At the DFT-PBEsol level, alpha-GeTe (biaxially strained by +3% in the (0001) plane) shows a lattice parameter a of 4.287 Å, a lattice parameter c of 10.18 Å, a ρ_calc of 6.153 g/cc, a mean NN distance of 2.878 Å, a shortest Ge–X distance (X in the first shell) of 2.878 Å and a distance from germanium to the furthest atom in its first coordination sphere of 3.136 Å. Measurements on unstrained GeTe (R3m) find a density of 6.14 g/cm³. Measurements on unstrained GeTe (rhombohedral, R3m) find a = 4.156, c = 10.663 Å.
According to DFT (r2SCAN), CuTaS3 [Pnma] (biaxially strained by +1.5% in the (001) plane) has a lattice parameter a of 9.695 Å, a cell parameter along the b axis of 3.566 Å, a lattice parameter c of 11.74 Å, a ρ_calc of 5.574 g/cc, a mean NN distance of 2.278 Å and a shortest S–X distance (X in the first shell) of 2.268 Å. In the lab, CuTaS3 (Pnma) shows a = 9.49, b = 3.53, c = 11.82 Å (diffraction, on the paper's own axes).
At the PBE+U level, CaNi3Mn4O12 [Im-3] shows a lattice parameter a of 7.323 Å.
According to DFT-PBEsol, Ba2TiSnO6 [P4/mmm] (-1.5% biaxial strain in the (001) plane) has a lattice parameter a of 4.006 Å, a lattice parameter c of 8.181 Å, a ρ_calc of 6.793 g/cc, a mean NN distance of 2.155 Å, a shortest Sn–X distance (X in the first shell) of 2.003 Å and a distance from tin to the furthest atom in its first coordination sphere of 2.125 Å.
According to DFT-PBE, ordered GaAs0.25Sb0.75 [P3m1] has a lattice parameter a of 4.303 Å, a lattice parameter c of 14.18 Å, a ρ_calc of 5.252 g/cc and a mean NN distance of 2.612 Å.
According to DFT (r2SCAN), ordered Ge0.5SiSn0.5C [Imm2] (biaxially strained by -0.75% in the (010) plane) has a lattice parameter a of 3.090 Å, a cell parameter along the b axis of 11.54 Å, a lattice parameter c of 4.936 Å, a ρ_calc of 5.123 g/cc, a mean NN distance of 2.044 Å and a shortest Sn–X distance (X in the first shell) of 2.401 Å.
According to DFT (r2SCAN), CsGa7 [R-3m] has a lattice parameter a of 6.636 Å, a lattice parameter c of 28.95 Å, a ρ_calc of 5.603 g/cc, a mean NN distance of 2.724 Å, a shortest Cs–X distance (X in the first shell) of 3.779 Å and a distance from cesium to the furthest atom in its first coordination sphere of 4.361 Å. Experiment gives it a = 6.62, c = 29.045 Å (diffraction).
According to DFT-PBEsol, HfNbN2 [Imma] has a lattice parameter a of 6.275 Å, a cell parameter along the b axis of 8.867 Å, a lattice parameter c of 6.273 Å, a ρ_calc of 11.40 g/cc, a mean NN distance of 2.208 Å and a shortest Nb–X distance (X in the first shell) of 2.217 Å.
According to DFT-PBE, Zr3Ge2O10 [I4/mmm] (at 1.5 GPa) has a lattice parameter a of 3.548 Å, a lattice parameter c of 25.11 Å, a ρ_calc of 6.084 g/cc, a mean NN distance of 2.158 Å and a mean bond length between the Ge site and its 8 nearest neighbours of 2.142 Å.
According to DFT-PBEsol, NbP [I4_1md] (biaxially strained by +0.75% in the (110) plane) has a lattice parameter a of 3.325 Å, a lattice parameter c of 11.39 Å, a ρ_calc of 6.539 g/cc, a mean NN distance of 2.521 Å, a shortest P–X distance (X in the first shell) of 2.521 Å and a distance from phosphorus to the furthest atom in its first coordination sphere of 2.544 Å. As measured, unstrained NbP (tetragonal, I41md) has a density of 6.5 g/cm³ (298 K). As measured, unstrained NbP (β, NbAs type, I41md) has a = 3.334, c = 11.378 Å.
At the DFT (r2SCAN) level, TaWSi2C4 [P3m1] (-1.6% biaxial strain in the (0001) plane) shows a lattice parameter a of 3.118 Å, a lattice parameter c of 11.09 Å, a ρ_calc of 8.346 g/cc, a mean NN distance of 1.936 Å, a shortest Ta–X distance (X in the first shell) of 2.042 Å and a distance from tantalum to the furthest atom in its first coordination sphere of 2.160 Å.
According to DFT-PBEsol, ordered Sr0.5Ca0.5ZrO3 [I-42m] (-1% strain applied along the [001] axis) has a lattice parameter a of 5.693 Å, a lattice parameter c of 8.205 Å, a ρ_calc of 5.072 g/cc, a mean NN distance of 2.160 Å, a shortest O–X distance (X in the first shell) of 2.051 Å and a distance from oxygen to the furthest atom in its first coordination sphere of 2.091 Å.
At the DFT-PBE level, rhombohedral BiFeO3 [R3c] shows a lattice parameter a of 5.619 Å, a lattice parameter c of 14.01 Å, a ρ_calc of 8.134 g/cc, a mean NN distance of 2.026 Å, a shortest O–X distance (X in the first shell) of 1.955 Å and a distance from oxygen to the furthest atom in its first coordination sphere of 2.489 Å. As measured, BiFeO3 (R3c) has a = 5.579, c = 13.869 Å (298 K, diffraction) and a density of 8.33 g/cm³ (rhombohedral R3c, powder, X-ray density, XRD Rietveld).
According to rev-vdW-DF2, PbSe [Cmcm] has a lattice parameter a of 4.282 Å, a cell parameter along the b axis of 11.99 Å, a lattice parameter c of 4.473 Å, a ρ_calc of 8.280 g/cc, a mean NN distance of 2.846 Å and a shortest Pb–X distance (X in the first shell) of 2.846 Å. Experimentally, PbSe (Fm-3m) has a density of 8.3 g/cm³.
At the DFT-PBE level, ordered SnPtS3.5Se0.5 [Cm] shows a lattice parameter a of 12.64 Å, a cell parameter along the b axis of 7.290 Å, a lattice parameter c of 7.432 Å, a ρ_calc of 5.521 g/cc, a mean NN distance of 2.448 Å and a conventional unit cell angle β of 125.1 °.
According to DFT-PBE, MgV6As3P [P-6m2] has a lattice parameter a of 7.494 Å and a lattice parameter c of 3.338 Å.
At the DFT-PBEsol level, NiB [Cmcm] (+1.5% uniaxial strain along [001]) shows a lattice parameter a of 2.864 Å, a cell parameter along the b axis of 7.298 Å, a lattice parameter c of 3.014 Å, a ρ_calc of 7.327 g/cc, a mean NN distance of 1.943 Å and a shortest B–X distance (X in the first shell) of 1.803 Å. Experimentally, NiB (Cmcm) has a = 2.925, b = 7.396, c = 2.966 Å (diffraction, on the paper's own axes). Experimentally, unstrained NiB (CrB type, Cmcm) has a density of 7.13 g/cm³.
At the rVV10 level, ordered W0.5Mo0.5O3 [P2_1/m] shows a lattice parameter a of 3.874 Å, a cell parameter along the b axis of 3.745 Å, a lattice parameter c of 14.20 Å, a ρ_calc of 6.057 g/cc, a mean NN distance of 1.791 Å and a conventional unit cell angle β of 90.22 °.
According to DFT-PBE, MnFePdNi5 [Amm2] (-1.2% strain applied along the [010] axis) has a lattice parameter a of 3.629 Å, a cell parameter along the b axis of 7.155 Å, a lattice parameter c of 7.309 Å, a ρ_calc of 8.937 g/cc, a mean NN distance of 2.496 Å and a shortest Fe–X distance (X in the first shell) of 2.462 Å.
According to DFT-PBEsol, KPb2PF2 [P-6m2] (pressure: 2 GPa) has a lattice parameter a of 3.801 Å, a lattice parameter c of 10.10 Å, a ρ_calc of 6.869 g/cc and a mean NN distance of 2.750 Å.
At the DFT-PBEsol level, Li2Sb2O3Te3 [R3] (-2% strain applied along the [0001] axis) shows a lattice parameter a of 5.649 Å, a lattice parameter c of 22.12 Å, a ρ_calc of 5.608 g/cc, a mean NN distance of 2.339 Å, a shortest Te–X distance (X in the first shell) of 2.917 Å and a distance from tellurium to the furthest atom in its first coordination sphere of 3.328 Å.
At the DFT-PBEsol level, LiNbO3 [C2/m] shows a lattice parameter a of 5.026 Å, a cell parameter along the b axis of 9.630 Å, a lattice parameter c of 5.050 Å, a ρ_calc of 4.102 g/cc, a mean NN distance of 1.967 Å and a conventional unit cell angle β of 101.7 °. As measured, LiNbO3 (R3c) has a density of 4.61 g/cm³.
According to DFT-PBE, ZrSiO4 [R-3m] has a lattice parameter a of 5.547 Å, a lattice parameter c of 30.93 Å, a ρ_calc of 2.216 g/cc, a mean NN distance of 1.756 Å, a shortest Zr–X distance (X in the first shell) of 1.909 Å and a distance from zirconium to the furthest atom in its first coordination sphere of 2.005 Å. Experimentally, ZrSiO4 (zircon, I41/amd) has a density of 4.6 g/cm³ (pycnometry).
At the DFT-PBE level, ScHf3Al12 [P4mm] (-2% uniaxial strain along [001]) shows a lattice parameter a of 4.026 Å, a lattice parameter c of 16.84 Å, a ρ_calc of 5.502 g/cc, a mean NN distance of 2.840 Å, a shortest Sc–X distance (X in the first shell) of 2.837 Å and a distance from scandium to the furthest atom in its first coordination sphere of 2.986 Å.
According to DFT-PBEsol, MnFeCo6 [P4/mmm] (remark: doubtful) has a lattice parameter a of 3.461 Å, a lattice parameter c of 6.947 Å, a ρ_calc of 9.267 g/cc, a mean NN distance of 2.437 Å, a shortest Co–X distance (X in the first shell) of 2.433 Å and a distance from cobalt to the furthest atom in its first coordination sphere of 2.470 Å.
At the DFT-PBEsol level, CdZrH6 [R-3m] shows a lattice parameter a of 3.366 Å and a ρ_calc of 5.904 g/cc.
At the DFT-PBE level, WSnO4 [P4/mmm] (-1.2% biaxial strain in the (110) plane) shows a lattice parameter a of 3.547 Å, a lattice parameter c of 5.062 Å, a ρ_calc of 9.556 g/cc, a mean NN distance of 2.147 Å, a shortest O–X distance (X in the first shell) of 2.131 Å and a distance from oxygen to the furthest atom in its first coordination sphere of 2.701 Å.
At the DFT-PBE level, Pr4Ir7Ni3C4 [R-3m] shows a lattice parameter a of 5.484 Å and a lattice parameter c of 30.95 Å.
According to DFT (r2SCAN), W3C [Pnma] (biaxially strained by -1.6% in the (010) plane) has a lattice parameter a of 5.465 Å, a cell parameter along the b axis of 7.674 Å, a lattice parameter c of 4.899 Å, a ρ_calc of 18.22 g/cc, a mean NN distance of 2.159 Å and a shortest W–X distance (X in the first shell) of 2.147 Å.
According to DFT-PBEsol, CdSnO3 [R32] has a lattice parameter a of 5.581 Å, a lattice parameter c of 14.42 Å, a ρ_calc of 7.151 g/cc, a mean NN distance of 2.115 Å, a shortest O–X distance (X in the first shell) of 2.071 Å and a distance from oxygen to the furthest atom in its first coordination sphere of 2.196 Å. In experiments on CdSnO3 (perovskite type, Pnma), the density is 7.615 g/cm³ (X-ray cell volume).
At the DFT-PBEsol level, Ru2IrNi [P2/m] (pressure: 20 GPa) shows a lattice parameter a of 4.433 Å, a cell parameter along the b axis of 2.608 Å, a lattice parameter c of 4.480 Å, a ρ_calc of 15.36 g/cc, a mean NN distance of 2.572 Å and a shortest Ni–X distance (X in the first shell) of 2.572 Å.
According to DFT-PBEsol, Ag3Cd [P6_3/mmc] (-1% strain applied along the [11-20] axis) has a lattice parameter a of 5.811 Å, a lattice parameter c of 4.762 Å, a ρ_calc of 10.48 g/cc, a mean NN distance of 2.862 Å, a shortest Cd–X distance (X in the first shell) of 2.872 Å and a distance from cadmium to the furthest atom in its first coordination sphere of 2.918 Å.